DFT results

PET-OMat-S (machine-learned potential) gives In6AlSb7 (Cm) a polycrystalline shear modulus in the Voigt-Reuss-Hill approximation of 18.86 GPa and a VRH-averaged elastic modulus E of 49.09 GPa.
PBEsol predicts that In2GaN3 (Imm2) has a polycrystalline shear modulus in the Voigt-Reuss-Hill approximation of 65.68 GPa, a VRH-averaged elastic modulus E of 171.9 GPa, a Voigt-Reuss-Hill Poisson ratio ν$_{VRH}$ of 0.308, a Vickers hardness (empirical model) of 9.918 GPa, a speed of sound (longitudinal, polycrystalline) of 5.929 km/s and an aggregate shear-wave velocity V$_{S}$ of 3.120 km/s.
rev-vdW-DF2 gives trigonal CdBi$_{4}$Te$_{7}$ (P$\bar{3}$m1) a polycrystalline shear modulus in the Voigt-Reuss-Hill approximation of 17.66 GPa, a VRH-averaged elastic modulus E of 45.14 GPa, an elastic stiffness constant C$_{11}$ of 65.87 GPa, an elastic stiffness constant C$_{12}$ of 24.01 GPa and an elastic stiffness constant C$_{13}$ of 23.69 GPa.
As measured, Si3N4 (Fd-3m) has a shear modulus of 247.5 GPa (cubic spinel (gamma), ceramic, Brillouin scattering) and a Young's modulus of 583.8 GPa (cubic spinel (gamma), ceramic, Brillouin scattering). PBEsol predicts that gamma-Si3N4 (Fd-3m) has a polycrystalline shear modulus in the Voigt-Reuss-Hill approximation of 254.7 GPa, a VRH-averaged elastic modulus E of 599.3 GPa, an elastic stiffness constant C$_{11}$ of 537.3 GPa, an elastic stiffness constant C$_{12}$ of 194.3 GPa and an elastic stiffness constant C$_{44}$ of 332.1 GPa.
PET-OMat-S+D3(BJ) (machine-learned potential) gives monoclinic AlSc$_{5}$GaN$_{7}$ (Cm) a polycrystalline shear modulus in the Voigt-Reuss-Hill approximation of 138.4 GPa, a VRH-averaged elastic modulus E of 340.2 GPa, a Voigt-Reuss-Hill Poisson ratio ν$_{VRH}$ of 0.229, a speed of sound (longitudinal, polycrystalline) of 9.158 km/s, an aggregate shear-wave velocity V$_{S}$ of 5.432 km/s and a θ$_{D}$ from elastic constants of 815.2 K.
SevenNet-0 (machine-learned potential) gives rhombohedral AgCrSeTe (R3m) a polycrystalline shear modulus in the Voigt-Reuss-Hill approximation of 8.29 GPa, a VRH-averaged elastic modulus E of 23.67 GPa, an elastic stiffness constant C$_{11}$ of 70.92 GPa, an elastic stiffness constant C$_{12}$ of 41.22 GPa, an elastic stiffness constant C$_{13}$ of 42.20 GPa and an elastic stiffness constant C$_{33}$ of 105.7 GPa.
PET-OMat-S (machine-learned potential) gives monoclinic In$_{4}$AlN$_{3}$Sb$_{2}$ (Cm) (remark: doubtful: it relaxed to a cell whose proportions differ from the given one's by over 8%) a polycrystalline shear modulus in the Voigt-Reuss-Hill approximation of 19.41 GPa and a VRH-averaged elastic modulus E of 50.51 GPa.
PBE+D3(BJ) gives trigonal BaK$_{2}$S$_{2}$ (P$\bar{3}$m1) a polycrystalline shear modulus in the Voigt-Reuss-Hill approximation of 14.14 GPa, a VRH-averaged elastic modulus E of 36.27 GPa, an elastic stiffness constant C$_{11}$ of 47.83 GPa, an elastic stiffness constant C$_{12}$ of 19.48 GPa and an elastic stiffness constant C$_{13}$ of 20.32 GPa.
MACE-MPA-0 (machine-learned potential) predicts that ScIn3O6 (P-3m1) has a polycrystalline shear modulus in the Voigt-Reuss-Hill approximation of 49.91 GPa, a VRH-averaged elastic modulus E of 134.5 GPa, an elastic stiffness constant C$_{11}$ of 229.9 GPa, an elastic stiffness constant C$_{12}$ of 160.1 GPa, an elastic stiffness constant C$_{13}$ of 92.50 GPa and an elastic stiffness constant C$_{33}$ of 197.3 GPa.
PET-OMat-S (machine-learned potential) gives rhombohedral Ni$_{3}$In$_{2}$ (R$\bar{3}$m) a polycrystalline shear modulus in the Voigt-Reuss-Hill approximation of 47.38 GPa, a VRH-averaged elastic modulus E of 124.0 GPa, an elastic stiffness constant C$_{11}$ of 185.8 GPa, an elastic stiffness constant C$_{12}$ of 87.76 GPa, an elastic stiffness constant C$_{13}$ of 56.94 GPa and an elastic stiffness constant C$_{33}$ of 199.3 GPa.
MACE-MPA-0 (machine-learned potential) gives rhombohedral InScZnO$_{4}$ (R3m) a polycrystalline shear modulus in the Voigt-Reuss-Hill approximation of 50.08 GPa, a VRH-averaged elastic modulus E of 133.7 GPa, an elastic stiffness constant C$_{11}$ of 218.7 GPa, an elastic stiffness constant C$_{12}$ of 130.9 GPa, an elastic stiffness constant C$_{13}$ of 79.53 GPa and an elastic stiffness constant C$_{33}$ of 204.6 GPa.
Stillinger-Weber (force field) gives rhombohedral Hg$_{4}$SeTe$_{3}$ (R3m) a polycrystalline shear modulus in the Voigt-Reuss-Hill approximation of 15.23 GPa, a VRH-averaged elastic modulus E of 41.00 GPa, an elastic stiffness constant C$_{11}$ of 66.84 GPa, an elastic stiffness constant C$_{12}$ of 34.56 GPa, an elastic stiffness constant C$_{13}$ of 31.89 GPa and an elastic stiffness constant C$_{33}$ of 68.98 GPa.
When LiBaF3 (Pm-3m) is measured, the shear modulus is 45.78 GPa (cubic, 293 K, Hill average of single-crystal elastic constants, ultrasonic pulse), the C11 is 130 GPa, the C12 is 46.5 GPa and the C44 is 48.7 GPa. PBE+D3 predicts that inverse perovskite LiBaF$_{3}$ has a polycrystalline shear modulus in the Voigt-Reuss-Hill approximation of 43.08 GPa, a VRH-averaged elastic modulus E of 107.4 GPa, an elastic stiffness constant C$_{11}$ of 123.8 GPa, an elastic stiffness constant C$_{12}$ of 44.20 GPa and an elastic stiffness constant C$_{44}$ of 45.42 GPa.
LDA predicts that Ga3AsSb2 (I-4m2) (remark: doubtful) has a polycrystalline shear modulus in the Voigt-Reuss-Hill approximation of 32.53 GPa, a VRH-averaged elastic modulus E of 82.64 GPa, an elastic stiffness constant C$_{11}$ of 106.1 GPa, an elastic stiffness constant C$_{12}$ of 31.43 GPa, an elastic stiffness constant C$_{13}$ of 43.13 GPa and an elastic stiffness constant C$_{33}$ of 91.68 GPa.
PET-MAD-S 1.6 (machine-learned potential) predicts that tetragonal CsNaF$_{2}$ (P4/mmm) has a polycrystalline shear modulus in the Voigt-Reuss-Hill approximation of 13.72 GPa, a VRH-averaged elastic modulus E of 35.97 GPa, an elastic stiffness constant C$_{11}$ of 50.82 GPa, an elastic stiffness constant C$_{12}$ of 28.22 GPa, an elastic stiffness constant C$_{13}$ of 15.23 GPa and an elastic stiffness constant C$_{33}$ of 66.37 GPa.
MACE-MPA-0 (machine-learned potential) predicts that tetragonal Sr$_{2}$AsVO$_{6}$ (P4/mmm) has a polycrystalline shear modulus in the Voigt-Reuss-Hill approximation of 76.78 GPa, a VRH-averaged elastic modulus E of 195.2 GPa, an elastic stiffness constant C$_{11}$ of 218.8 GPa, an elastic stiffness constant C$_{12}$ of 101.6 GPa, an elastic stiffness constant C$_{13}$ of 103.4 GPa and an elastic stiffness constant C$_{33}$ of 227.2 GPa.
Experiment gives Ag3In (alloy, P63/mmc) a Young's modulus of 82.3 GPa (303 K, nanoindentation). PET-OMAD-S (machine-learned potential) gives Ag3In (P-6m2) a polycrystalline shear modulus in the Voigt-Reuss-Hill approximation of 30.14 GPa, a VRH-averaged elastic modulus E of 81.26 GPa, an elastic stiffness constant C$_{11}$ of 124.8 GPa, an elastic stiffness constant C$_{12}$ of 71.29 GPa, an elastic stiffness constant C$_{13}$ of 67.21 GPa and an elastic stiffness constant C$_{33}$ of 141.6 GPa.
MACE-MPA-0 (machine-learned potential) predicts that trigonal MgHgSe$_{2}$ (P3m1) has a polycrystalline shear modulus in the Voigt-Reuss-Hill approximation of 15.00 GPa, a VRH-averaged elastic modulus E of 40.25 GPa, an elastic stiffness constant C$_{11}$ of 63.43 GPa, an elastic stiffness constant C$_{12}$ of 36.13 GPa, an elastic stiffness constant C$_{13}$ of 27.87 GPa and an elastic stiffness constant C$_{33}$ of 71.02 GPa.
PET-OMat-S (machine-learned potential) gives trigonal HfTi$_{2}$N$_{3}$ (P$\bar{3}$m1) a polycrystalline shear modulus in the Voigt-Reuss-Hill approximation of 147.3 GPa, a VRH-averaged elastic modulus E of 370.1 GPa, an elastic stiffness constant C$_{11}$ of 434.5 GPa, an elastic stiffness constant C$_{12}$ of 141.5 GPa, an elastic stiffness constant C$_{13}$ of 174.6 GPa and an elastic stiffness constant C$_{33}$ of 423.7 GPa.
PBEsol gives trigonal LaLuO$_{3}$ (P$\bar{3}$m1) a polycrystalline shear modulus in the Voigt-Reuss-Hill approximation of 38.31 GPa, a VRH-averaged elastic modulus E of 105.5 GPa, an elastic stiffness constant C$_{11}$ of 222.7 GPa, an elastic stiffness constant C$_{12}$ of 158.2 GPa and an elastic stiffness constant C$_{13}$ of 108.9 GPa.
MACE-MPA-0 (machine-learned potential) predicts that Ag3Cu3Sn2 (Pmm2) has a polycrystalline shear modulus in the Voigt-Reuss-Hill approximation of 20.83 GPa and a VRH-averaged elastic modulus E of 57.39 GPa.
Stillinger-Weber (force field) gives rhombohedral HgZn$_{4}$S$_{5}$ (R3m) a polycrystalline shear modulus in the Voigt-Reuss-Hill approximation of 23.85 GPa, a VRH-averaged elastic modulus E of 65.07 GPa, an elastic stiffness constant C$_{11}$ of 111.7 GPa, an elastic stiffness constant C$_{12}$ of 61.06 GPa, an elastic stiffness constant C$_{13}$ of 63.24 GPa and an elastic stiffness constant C$_{33}$ of 121.9 GPa.
PBE+D3(BJ) gives monoclinic LiAsBr$_{4}$ (C2/m) a polycrystalline shear modulus in the Voigt-Reuss-Hill approximation of 9.81 GPa, a VRH-averaged elastic modulus E of 24.70 GPa and a Voigt-Reuss-Hill Poisson ratio ν$_{VRH}$ of 0.259.
PET-OMAD-S+D3(BJ) (machine-learned potential) predicts that cubic HfPtSi (F$\bar{4}$3m) has a polycrystalline shear modulus in the Voigt-Reuss-Hill approximation of 65.74 GPa, a VRH-averaged elastic modulus E of 177.2 GPa, an elastic stiffness constant C$_{11}$ of 262.6 GPa, an elastic stiffness constant C$_{12}$ of 159.9 GPa, an elastic stiffness constant C$_{44}$ of 77.60 GPa and a Voigt-Reuss-Hill Poisson ratio ν$_{VRH}$ of 0.348.
PET-OMat-S+D3(BJ) (machine-learned potential) gives rhombohedral GaAlP$_{2}$ (R3m) (on the lattice of GaAlAs2) a polycrystalline shear modulus in the Voigt-Reuss-Hill approximation of 45.07 GPa, a VRH-averaged elastic modulus E of 102.5 GPa, an elastic stiffness constant C$_{11}$ of 113.1 GPa, an elastic stiffness constant C$_{12}$ of 17.47 GPa, an elastic stiffness constant C$_{13}$ of 10.83 GPa and an elastic stiffness constant C$_{33}$ of 119.8 GPa.
PET-OMat-S (machine-learned potential) gives orthorhombic La$_{3}$Ru$_{4}$Fe$_{4}$B$_{6}$ (Fmm2) a polycrystalline shear modulus in the Voigt-Reuss-Hill approximation of 66.60 GPa, a VRH-averaged elastic modulus E of 177.0 GPa, a Voigt-Reuss-Hill Poisson ratio ν$_{VRH}$ of 0.329, a speed of sound (longitudinal, polycrystalline) of 5.644 km/s, an aggregate shear-wave velocity V$_{S}$ of 2.848 km/s and a θ$_{D}$ from elastic constants of 402.3 K.